| crystal | space group | system | theory | volume [Å³/atom] | measured |
|---|---|---|---|---|---|
| Ga1 Na1 Se1 Te1 | R3m | - | PBE+D3(BJ) | 27.2 | - |
| N5 Sc3 Y2 | R-3m | -3% uniaxial strain along [0001] | PET-OMAD-S (machine-learned potential) | 12.2 | - |
| β-trigermanium tetranitride | P6_3/m | started as P63/m | SevenNet-0 (machine-learned potential) | 12.7 | - |
| In4 N5 Y1 | Immm | - | PBE | 13.4 | - |
| L12 PtCu3 | - | - | PBEsol | 12.3 | - |
| B27 iron monoboride | - | +1.5% uniaxial strain along [010] | PBE | 8.0 | unstrained FeB (Pnma): volume = 8.23 Å³/atom (300 K, diffraction) |
| B7 Pt4 Ti2 V2 | I4/mmm | - | PBE | 11.1 | - |
| delta-WN | P-6m2 | +0.8% biaxial strain in the (0001) plane | PBE | 10.5 | unstrained WN (P-6m2): volume = 10.23 Å³/atom (diffraction) |
| MnAu2 | I4/mmm | - | PBE | 16.9 | - |
| Ge1 O6 Si2 | C222 | -2% uniaxial strain along [100] | PBEsol | 14.6 | - |
| Cs2 Li1 O4 V1 | Cmc2_1 | +2% biaxial strain in the (001) plane | PBE | 20.5 | unstrained Cs2 Li1 O4 V1 (Cmc21): volume = 19.02 Å³/atom (diffraction) |
| Ge1 Te4 Zr1 | Cmc2_1 | - | r2SCAN+D3(BJ) | 29.8 | volume = 29.04 Å³/atom (150 K, diffraction) |